Simulation summary

CuPtZr6 (space group Pm-3, no. 200) by LDA -> density of states within about 0.2 eV of the Fermi level 1.282 states/eV per atom
Rh6Zr2B (space group Fm-3m, no. 225) by HISS -> density of states within about 0.2 eV of the Fermi level 0.456 states/eV per atom
IrV3GeSi3 (space group R3, no. 146), with the lattice vectors of Co3IrGeSi3 by N12 -> density of states within about 0.2 eV of the Fermi level 0.766 states/eV per atom
MgSe2 (space group I4/mcm, no. 140) by WC -> density of states within about 0.2 eV of the Fermi level 0.098 states/eV per atom
ZrTi3 (space group Cmmm, no. 65), with the lattice vectors of Sc3Zr by HSE06 -> density of states within about 0.2 eV of the Fermi level 0.680 states/eV per atom, spin polarisation near the Fermi level -15.06 %, largest spin moment on one atom 1.706 μB
CrSi (space group P213) by TPSS -> density of states within about 0.2 eV of the Fermi level 1.039 states/eV per atom
CuY4La (space group P4/mmm, no. 123) by HSEsol+SOC -> density of states within about 0.2 eV of the Fermi level 1.171 states/eV per atom
AgTaPt2 (space group Pmm2) by HSE06 -> density of states within about 0.2 eV of the Fermi level 0.458 states/eV per atom, mean Fermi velocity 6.069 10⁵ m/s
Ga2AgZr (space group P4/mmm, no. 123), under 1.5 GPa by r²SCAN -> density of states within about 0.2 eV of the Fermi level 0.328 states/eV per atom, mean Fermi velocity 6.828 10⁵ m/s
Ir3VTi4 (space group I4/mmm, no. 139) by BLYP -> density of states within about 0.2 eV of the Fermi level 0.464 states/eV per atom
NbTaY2Si2 (space group P-4m2, no. 115) by r²SCAN -> density of states within about 0.2 eV of the Fermi level 0.962 states/eV per atom, Drude plasma energy (mean over directions) 3.115 eV, Drude plasma energy (in the basal plane) 3.026 eV, Drude plasma energy (along c) 3.286 eV, resistivity times mean free path, ρλ (mean over directions) 14.42 10⁻¹⁶ Ω m², resistivity times mean free path, ρλ (in the basal plane) 14.85 10⁻¹⁶ Ω m²
Rh2CaGe2 (space group I4/mmm, no. 139) by PBEsol -> density of states within about 0.2 eV of the Fermi level 0.315 states/eV per atom, Drude plasma energy (mean over directions) 4.296 eV, Drude plasma energy (in the basal plane) 3.765 eV, Drude plasma energy (along c) 5.198 eV, resistivity times mean free path, ρλ (mean over directions) 17.98 10⁻¹⁶ Ω m², resistivity times mean free path, ρλ (in the basal plane) 21.36 10⁻¹⁶ Ω m²
GaAlSc4N2 (space group P-6m2, no. 187), with the lattice vectors of Sc4InGaN2 by PBEsol -> density of states within about 0.2 eV of the Fermi level 0.562 states/eV per atom
SrLaAgCu (space group F-43m) by HSE06 -> density of states within about 0.2 eV of the Fermi level 0.722 states/eV per atom, mean Fermi velocity 4.375 10⁵ m/s
InZn3La (space group I4mm, no. 107) by optB88-vdW -> density of states within about 0.2 eV of the Fermi level 0.460 states/eV per atom, shear modulus (Hill average) 35.48 GPa, Young's modulus (Hill average) 91.08 GPa, elastic constant C11 126.4 GPa, elastic constant C12 26.12 GPa, elastic constant C13 56.88 GPa
Sn5Ge4Si (space group Imm2, no. 44), under 6 GPa by vdW-DF-C09 -> density of states within about 0.2 eV of the Fermi level 0.061 states/eV per atom
Ni2RhLa2 (space group Immm, no. 71) by r²SCAN -> density of states within about 0.2 eV of the Fermi level 0.805 states/eV per atom, Drude plasma energy (mean over directions) 3.342 eV, resistivity times mean free path, ρλ (mean over directions) 15.23 10⁻¹⁶ Ω m²
AlPd8 (space group I4/mmm, no. 139) by HSE12 -> density of states within about 0.2 eV of the Fermi level 0.585 states/eV per atom
ScGa2 (space group Cmcm) by SCAN+rVV10 -> density of states within about 0.2 eV of the Fermi level 0.522 states/eV per atom
Heusler AlCo2Nb (space group Fm-3m, no. 225) by LDA -> density of states within about 0.2 eV of the Fermi level 0.729 states/eV per atom, mean Fermi velocity 2.256 10⁵ m/s, spin polarisation near the Fermi level 2.96 %, largest spin moment on one atom 0.851 μB; vs experimental value: ordered moment 0.67 μB (for Co)
RuCoAl (space group Cmcm) by r2SCAN+rVV10 -> density of states within about 0.2 eV of the Fermi level 0.626 states/eV per atom, spin polarisation near the Fermi level -43.21 %, largest spin moment on one atom 2.093 μB
Au3Ta (space group I4/mmm, no. 139) by r²SCAN -> density of states within about 0.2 eV of the Fermi level 0.363 states/eV per atom, mean Fermi velocity 5.670 10⁵ m/s, Drude plasma energy (mean over directions) 4.378 eV, Drude plasma energy (in the basal plane) 4.406 eV, Drude plasma energy (along c) 4.323 eV, resistivity times mean free path, ρλ (mean over directions) 16.08 10⁻¹⁶ Ω m²
Hf3VN4 (space group P-6m2) by PBEsol -> density of states within about 0.2 eV of the Fermi level 0.512 states/eV per atom, shear modulus (Hill average) 144.8 GPa, Young's modulus (Hill average) 370.9 GPa, elastic constant C11 507.6 GPa, elastic constant C12 155.9 GPa, elastic constant C13 164.7 GPa
V5Ni (space group Cmmm), at 1.5 GPa by r²SCAN -> density of states within about 0.2 eV of the Fermi level 1.167 states/eV per atom